Calculated properties

MACE-MPA-0 (machine-learned potential) gives CrNbN<sub>2</sub> (P-6m2, No. 187) (remark: without LO-TO splitting) an ω<sub>max</sub>(Γ) of 489 cm-1.
rSCAN gives La2VMoN4 (P-6m2) (+3% biaxial strain in the (0001) plane) a volume per atom of 12.8 Å³ per atom.
PBE predicts that VMnO<sub>4</sub> (Cmmm, No. 65) ((001) in-plane biaxial strain of -2%) has a density of states N(E) averaged over approximately E<sub>F</sub> ± 0.2 eV of 0.457 states/eV per atom, a spin polarization near E<sub>F</sub> of 25.20 %, a largest atomic spin magnetic moment of 2.842 Bohr magnetons, an E<sub>strained</sub> − E<sub>unstrained</sub> of 9.339 meV atom⁻¹ and a mean in-plane stress σ<sub>∥</sub> (positive = tensile) of -7.320 GPa.
PET-OMat-S (machine-learned potential) predicts that Ba2CaOsO6 (Fm-3m) (-1% biaxial strain in the (111) plane) (remark: not the ground state) has an E<sub>strained</sub> − E<sub>unstrained</sub> of 1.852 meV atom⁻¹ and a mean in-plane stress σ<sub>∥</sub> (positive = tensile) of -1.960 GPa.
PBE gives MgKSb (P4/nmm, No. 129) ((001) in-plane biaxial strain of -1%) a lowest Γ-point phonon frequency excluding acoustic modes (imaginary reported as negative) of 73.70 cm-1.
MACE-MPA-0 (machine-learned potential) gives RuNbPb<sub>2</sub>O<sub>6</sub> (P4/mmm, No. 123) ((001) in-plane biaxial strain of -2.25%) an E<sub>strained</sub> − E<sub>unstrained</sub> of 11.88 meV atom⁻¹ and a mean in-plane stress σ<sub>∥</sub> (positive = tensile) of -6.542 GPa.
PBE+U predicts that Mn<sub>8</sub>LiNa<sub>3</sub>O<sub>16</sub> (Pm, No. 6) has a computed E<sub>g</sub> sampled on the k-grid (possibly larger than the full-zone gap, set to 0 when less than 0.1 eV) of 0.48 eV.
SevenNet-l3i5 (machine-learned potential) predicts that Na2OsSe4 (P-62m) has an E<sub>form</sub> of -0.39 eV per atom.
HSE06+D3(BJ)-ATM predicts that SnC<sub>2</sub>O<sub>6</sub> (C2, No. 5) has a computed minimum vertical band gap of 5.223 eV.
r2SCAN predicts that Cu<sub>2</sub>In (P6/mmm, No. 191) has a volume per atom of 14.9 Å³ per atom.
PBEsol predicts that ZrSi<sub>7</sub>C<sub>8</sub> (Pm, No. 6) has a lowest Γ-point phonon frequency excluding acoustic modes (imaginary reported as negative) of 104.5 cm-1, an average electronic part of the relative permittivity of 9.094 and a n<sub>∞</sub> (orientational average) of 3.016.
RPBE predicts that TiGe<sub>3</sub>O<sub>6</sub> (P4/mmm, No. 123) has a conduction-band effective mass of 0.28 m_0.
PBEsol predicts that LaReSbBi (I4/mmm, No. 139) has a volumetric mass density of 10.91 g/cm^3, a mean distance to the closest neighbouring atom of 2.979 angstrom, a cell parameter a of 4.415 angstrom, a length of lattice vector c of 20.49 angstrom and a mean bond length between the La site and its 12 nearest neighbours of 3.348 angstrom.
LDA gives Hf<sub>3</sub>S<sub>4</sub>Se<sub>2</sub> (P-3m1, No. 164) an E<sub>form</sub> of -1.58 eV per atom.
PBE predicts that W7Mo (C2/m) has a computed band gap of 0.00 eV.
PET-OMat-S (machine-learned potential) gives MnYS<sub>3</sub> (Pm-3m, No. 221) a volume per atom of 19.4 Å³ per atom.
LAK predicts that Ca6Sb3Br2Cl (P31m) (remark: doubtful: it includes the strain energy of another functional's geometry) has an E<sub>form</sub> of -1.57 eV per atom.
When Pd (Fm-3m) is measured, the bulk modulus is 180.8 GPa (298 K, isothermal). r2SCAN predicts that Pd (Fm-3m, No. 225) has a bulk modulus B<sub>0</sub> of 186 GPa.
r2SCAN gives ordered PtIn<sub>1.25</sub>Ga<sub>0.75</sub> (P-43m, No. 215) an E<sub>form</sub> of -0.57 eV per atom.
MACE-MPA-0 (machine-learned potential) gives Hf<sub>4</sub>Sc<sub>2</sub>LiNaO<sub>12</sub> (Pm, No. 6) a VRH shear modulus G of 89.59 GPa, a VRH Young's modulus of 224.3 GPa, a ν<sub>H</sub> of 0.252, a longitudinal acoustic velocity (polycrystalline average) of 6.146 km s⁻¹, a polycrystalline transverse sound velocity of 3.540 km s⁻¹ and an elastic Debye temperature θ<sub>D</sub> of 512.4 K.
HSE06@PBE gives ordered AlP<sub>0.5</sub>As<sub>0.5</sub> (R3m, No. 160) ((0001) in-plane biaxial strain of -1.2%) a computed band gap of 1.94 eV.
MACE-MPA-0 (machine-learned potential) predicts that MgPbLi<sub>2</sub>AsPO<sub>8</sub> (P3, No. 143) has a volume per atom of 11.8 Å³ per atom.
AM05 predicts that Cu2InGaO4 (P-3m1) (remark: without LO-TO splitting) has an ω<sub>max</sub>(Γ) of 719 cm-1.
PET-OMAD-S (machine-learned potential) predicts that Nb<sub>4</sub>Ta<sub>3</sub>ZrN<sub>8</sub> (P3m1, No. 156) ((0001) in-plane biaxial strain of +1.5%) has an E<sub>strained</sub> − E<sub>unstrained</sub> of 7.856 meV atom⁻¹ and a mean in-plane stress σ<sub>∥</sub> (positive = tensile) of 7.776 GPa.
PBEsol predicts that Zr<sub>2</sub>SrBaO<sub>6</sub> (Fm-3m, No. 225) has a harmonic mean of the directional hole effective masses of 1.185 m_0.
PBE0 predicts that wurtzite GeC has a computed minimum vertical band gap of 4.522 eV.
SevenNet-0 (machine-learned potential) gives RuCoNi2Si8 (Cm) a volume per atom of 13.7 Å³ per atom.
PBE predicts that Al<sub>8</sub>GaInAs<sub>10</sub> (Cm, No. 8) ((100) in-plane biaxial strain of -1%) has a maximum distance from As to its first-shell neighbors of 2.639 angstrom and an ε<sub>zz</sub> (z normal to the (100) plane) of 0.607 %.
In the lab, TaYO4 (P2/c) shows a volume of 12.25 Å³/atom (diffraction). MACE-MPA-0 (machine-learned potential) gives TaYO<sub>4</sub> (P-4m2, No. 115) a volume per atom of 11.7 Å³ per atom.
PBEsol predicts that InGaSb2 (P3m1) (+1% biaxial strain in the (0001) plane) has a cell parameter a of 4.499 angstrom, a length of lattice vector c of 7.317 angstrom, a volumetric mass density of 5.542 g/cm^3, a mean distance to the closest neighbouring atom of 2.709 angstrom, a minimum distance from In to its nearest neighbors of 2.791 angstrom and a maximum distance from In to its first-shell neighbors of 2.826 angstrom.
As measured, LiTaO3 (R3c) has a formation enthalpy of -1419.2 kJ/mol (hexagonal, 298 K). PBE gives ferroelectric LiTaO3 (R3c) (remark: doubtful: it includes the strain energy of another functional's geometry) an E<sub>form</sub> of -2.71 eV per atom.
PBE+D3 predicts that CaFCl (P6<sub>3</sub>/mmc, No. 194) (+1.5% [1-100] uniaxial strain, lateral dimensions fixed) has a conduction-band effective mass of 0.55 m_0.